First-principles data

β-NiMn, in the NiAl lattice by PET-OMat-S (machine-learned potential) -> GH 42.92 GPa, isotropic Young's modulus in the Voigt–Reuss–Hill (VRH) scheme 124.4 GPa, elastic constant C11 420.7 GPa, elastic constant C12 404.4 GPa, elastic constant C44 107.2 GPa, ν_VRH 0.449
ReBC (space group P6₃mc) by PET-OMat-S (machine-learned potential) -> GH 176.5 GPa, isotropic Young's modulus in the Voigt–Reuss–Hill (VRH) scheme 456.0 GPa, elastic constant C11 668.3 GPa, elastic constant C12 98.68 GPa, elastic constant C13 249.1 GPa, elastic constant C33 812.4 GPa
SrAsNO₂ (space group P4/mmm) by MACE-MPA-0 (machine-learned potential) -> GH 103.9 GPa, isotropic Young's modulus in the Voigt–Reuss–Hill (VRH) scheme 250.3 GPa, highest Γ-point phonon frequency of the simulation cell 610.5 1/cm, ν_VRH 0.204, polycrystalline longitudinal elastic wave velocity vl 6.932 km s⁻¹, transverse sound velocity vt of the polycrystalline aggregate 4.225 km s⁻¹
MgMnCo2Ag2 (space group P21/m) by SevenNet-l3i5 (machine-learned potential) -> GH 35.43 GPa, isotropic Young's modulus in the Voigt–Reuss–Hill (VRH) scheme 95.42 GPa, ν_VRH 0.347, polycrystalline longitudinal elastic wave velocity vl 4.390 km s⁻¹, transverse sound velocity vt of the polycrystalline aggregate 2.127 km s⁻¹, Debye temperature from elastic constants 291.2 K
Sn₃Ge₃Si₂ (space group Pmm2) by DFT (PBEsol) (remark: doubtful) -> GH 34.05 GPa, isotropic Young's modulus in the Voigt–Reuss–Hill (VRH) scheme 85.79 GPa, ν_VRH 0.260, empirically predicted hardness HV 5.142 GPa, polycrystalline longitudinal elastic wave velocity vl 4.592 km s⁻¹, transverse sound velocity vt of the polycrystalline aggregate 2.616 km s⁻¹
TiZrO4 (space group Cmmm), at 5 GPa by rigid-ion Morse (force field) -> GH 128.6 GPa, isotropic Young's modulus in the Voigt–Reuss–Hill (VRH) scheme 332.8 GPa; vs observed: TiZrO4 (alloy, Pbcn): Young's modulus = 161 GPa (impulse excitation on ceramics of several porosities)
Ag2PdSn (space group Pm) by SevenNet-l3i5 (machine-learned potential) -> GH 18.63 GPa, isotropic Young's modulus in the Voigt–Reuss–Hill (VRH) scheme 52.45 GPa
Ni₃Co₄ (space group I4/mmm) by MACE-MPA-0 (machine-learned potential) -> GH 108.2 GPa, isotropic Young's modulus in the Voigt–Reuss–Hill (VRH) scheme 277.9 GPa, elastic constant C11 380.6 GPa, elastic constant C12 91.72 GPa, elastic constant C13 165.2 GPa, elastic constant C33 328.8 GPa
antiperovskite Sc3InC (space group Pm-3m) by RPBE -> GH 79.07 GPa, isotropic Young's modulus in the Voigt–Reuss–Hill (VRH) scheme 184.4 GPa, elastic constant C11 196.3 GPa, elastic constant C12 39.90 GPa, elastic constant C44 79.68 GPa, ν_VRH 0.166
RuAsN (space group Pmn21) by DFT (PBEsol) -> GH 137.9 GPa, isotropic Young's modulus in the Voigt–Reuss–Hill (VRH) scheme 347.0 GPa, ν_VRH 0.259, polycrystalline longitudinal elastic wave velocity vl 7.038 km s⁻¹, transverse sound velocity vt of the polycrystalline aggregate 4.016 km s⁻¹, Debye temperature from elastic constants 575.6 K
L21 MnCo₂Ga by PET-OMat-S (machine-learned potential) -> GH 101.4 GPa, isotropic Young's modulus in the Voigt–Reuss–Hill (VRH) scheme 260.0 GPa, elastic constant C11 278.6 GPa, elastic constant C12 158.4 GPa, elastic constant C44 144.1 GPa, ν_VRH 0.282
HfTa₂NbC₄ (space group I4/mmm) by PET-MAD-S 1.6 (machine-learned potential) -> GH 159.2 GPa, isotropic Young's modulus in the Voigt–Reuss–Hill (VRH) scheme 395.8 GPa, elastic constant C11 604.6 GPa, elastic constant C12 85.64 GPa, elastic constant C13 79.89 GPa, elastic constant C33 613.3 GPa
Zn4SSeTe2 (space group P3m1) by MACE-MPA-0 (machine-learned potential) -> GH 20.35 GPa, isotropic Young's modulus in the Voigt–Reuss–Hill (VRH) scheme 53.53 GPa, elastic constant C11 74.51 GPa, elastic constant C12 37.66 GPa, elastic constant C13 27.89 GPa, elastic constant C33 100.1 GPa
In₅AlP₆ (space group Cm) by MACE-MPA-0 (machine-learned potential) -> GH 31.31 GPa, isotropic Young's modulus in the Voigt–Reuss–Hill (VRH) scheme 82.19 GPa, ν_VRH 0.313, empirically predicted hardness HV 4.727 GPa, polycrystalline longitudinal elastic wave velocity vl 5.195 km s⁻¹, transverse sound velocity vt of the polycrystalline aggregate 2.712 km s⁻¹
Hg₆SeS₂Te₃ (space group P31m) by DFT (PBEsol) (remark: doubtful) -> GH 11.89 GPa, isotropic Young's modulus in the Voigt–Reuss–Hill (VRH) scheme 32.90 GPa, elastic constant C11 61.99 GPa, elastic constant C12 42.35 GPa, elastic constant C13 33.38 GPa, elastic constant C33 81.06 GPa
Ca2HfRuO6 (space group C2/m) by SevenNet-0 (machine-learned potential) -> GH 62.34 GPa, isotropic Young's modulus in the Voigt–Reuss–Hill (VRH) scheme 165.4 GPa, ν_VRH 0.326, polycrystalline longitudinal elastic wave velocity vl 6.316 km s⁻¹, transverse sound velocity vt of the polycrystalline aggregate 3.207 km s⁻¹, Debye temperature from elastic constants 461.3 K
Mn₃Ni (space group Pm3̄m) by MACE-MPA-0 (machine-learned potential) -> GH 105.1 GPa, isotropic Young's modulus in the Voigt–Reuss–Hill (VRH) scheme 242.0 GPa, elastic constant C11 201.2 GPa, elastic constant C12 73.07 GPa, elastic constant C44 146.4 GPa, ν_VRH 0.151
MgAl₂O₄ spinel (space group Fd3̄m) by SevenNet-0 (machine-learned potential) -> GH 87.67 GPa, isotropic Young's modulus in the Voigt–Reuss–Hill (VRH) scheme 225.6 GPa, total energy with respect to the Imma structure -45.76 meV atom⁻¹; vs observed: shear modulus = 107.8 GPa (293 K, resonant sphere technique), Young's modulus = 238 GPa (ceramic)
WMo₂N₃ (space group P6̄m2) by MACE-MPA-0 (machine-learned potential) -> GH 216.0 GPa, isotropic Young's modulus in the Voigt–Reuss–Hill (VRH) scheme 556.6 GPa, elastic constant C11 707.1 GPa, elastic constant C12 326.9 GPa, elastic constant C13 245.6 GPa, elastic constant C33 897.3 GPa
delta-NbN by PET-MAD-S 1.6 (machine-learned potential) -> GH 75.29 GPa, isotropic Young's modulus in the Voigt–Reuss–Hill (VRH) scheme 205.4 GPa, elastic constant C11 559.8 GPa, elastic constant C12 97.17 GPa, elastic constant C44 27.05 GPa, ν_VRH 0.364; vs observed: shear modulus = 165 GPa (Voigt average of elastic constants measured by neutron scattering), Young's modulus = 360 GPa (cubic, 298 K), C11 = 608 GPa (295 K, neutron scattering), C12 = 134 GPa (295 K, neutron scattering), C44 = 117 GPa (295 K, neutron scattering), Poisson's ratio = 0.26 (sound velocity)
SnSiO₄ (space group F4̄3m) by DFT (PBE) -> GH 16.77 GPa, isotropic Young's modulus in the Voigt–Reuss–Hill (VRH) scheme 47.58 GPa, elastic constant C11 108.1 GPa, elastic constant C12 91.44 GPa, elastic constant C44 26.68 GPa
Hf₂TiNbO₈ (space group Cm) by CHGNet 0.3.0 (machine-learned potential) -> GH 27.42 GPa, isotropic Young's modulus in the Voigt–Reuss–Hill (VRH) scheme 76.96 GPa, ν_VRH 0.404, polycrystalline longitudinal elastic wave velocity vl 5.239 km s⁻¹, transverse sound velocity vt of the polycrystalline aggregate 2.107 km s⁻¹, Debye temperature from elastic constants 294.7 K
Na₃PS₂Se₂ (space group Cc), Cc ordering by MACE-MPA-0 (machine-learned potential) -> GH 6.97 GPa, isotropic Young's modulus in the Voigt–Reuss–Hill (VRH) scheme 18.87 GPa, highest Γ-point phonon frequency of the simulation cell 488.1 1/cm
InN (space group F4̄3m) by GFN1-xTB (tight binding) -> GH 30.84 GPa, isotropic Young's modulus in the Voigt–Reuss–Hill (VRH) scheme 81.67 GPa, E − EWZ -9.69 meV atom⁻¹, ν_VRH 0.324, empirically predicted hardness HV 4.656 GPa, polycrystalline longitudinal elastic wave velocity vl 4.393 km s⁻¹; vs observed: InN (P63mc): Vickers hardness = 11.2 GPa
Ga₂InN₃ (space group P3̄m1) by DFT (PBEsol) -> GH 121.5 GPa, isotropic Young's modulus in the Voigt–Reuss–Hill (VRH) scheme 305.3 GPa, elastic constant C11 389.7 GPa, elastic constant C12 139.3 GPa, elastic constant C13 94.28 GPa
antifluorite Mg₂Si by DFT (PBEsol) -> GH 46.31 GPa, isotropic Young's modulus in the Voigt–Reuss–Hill (VRH) scheme 109.1 GPa, elastic constant C11 119.2 GPa, elastic constant C12 25.28 GPa, elastic constant C44 45.88 GPa, ν_VRH 0.178; vs observed: shear modulus = 47.6 GPa (Voigt average from measured stiffnesses), Young's modulus = 117 GPa, C11 = 121 GPa, C12 = 22 GPa, C44 = 46.4 GPa, Poisson's ratio = 0.18
BAs (space group P6₃mc), in the BP lattice by MACE-MPA-0+D3(BJ) (machine-learned potential) -> GH 89.70 GPa, isotropic Young's modulus in the Voigt–Reuss–Hill (VRH) scheme 248.0 GPa, elastic constant C11 474.7 GPa, elastic constant C12 314.8 GPa, elastic constant C13 240.7 GPa, elastic constant C33 623.8 GPa; vs observed: unstrained BAs (cubic, F-43m): Young's modulus = 388 GPa (single crystal); unstrained BAs (zincblende, F-43m): shear modulus = 128 GPa (single crystal, averaged)
La2F3Br3 (space group P-6) by DFT (PBEsol) -> GH 13.94 GPa, isotropic Young's modulus in the Voigt–Reuss–Hill (VRH) scheme 38.63 GPa, elastic constant C11 80.01 GPa, elastic constant C12 37.38 GPa, elastic constant C13 43.33 GPa
Pt3PdGeSi3 (space group Pm) by PET-OMat-S (machine-learned potential) -> GH 56.79 GPa, isotropic Young's modulus in the Voigt–Reuss–Hill (VRH) scheme 151.9 GPa, ν_VRH 0.338, polycrystalline longitudinal elastic wave velocity vl 4.538 km s⁻¹, transverse sound velocity vt of the polycrystalline aggregate 2.246 km s⁻¹, Debye temperature from elastic constants 300.1 K
InAl₂P₃ (space group P3m1), in the InAl₂As₃ lattice by SevenNet-l3i5 (machine-learned potential) -> GH 38.55 GPa, isotropic Young's modulus in the Voigt–Reuss–Hill (VRH) scheme 88.49 GPa, elastic constant C11 95.59 GPa, elastic constant C12 14.94 GPa, elastic constant C13 11.87 GPa, elastic constant C33 108.5 GPa
SiGe (space group P3m1) by GFN1-xTB (tight binding) -> GH 37.18 GPa, isotropic Young's modulus in the Voigt–Reuss–Hill (VRH) scheme 95.92 GPa, elastic constant C11 131.4 GPa, elastic constant C12 54.22 GPa, elastic constant C13 43.06 GPa
InGa₃Se₄ (space group P3m1) by PET-OMat-S+D3(BJ) (machine-learned potential) -> GH 17.80 GPa, isotropic Young's modulus in the Voigt–Reuss–Hill (VRH) scheme 44.60 GPa, elastic constant C11 83.52 GPa, elastic constant C12 24.23 GPa, elastic constant C13 10.78 GPa, elastic constant C33 37.44 GPa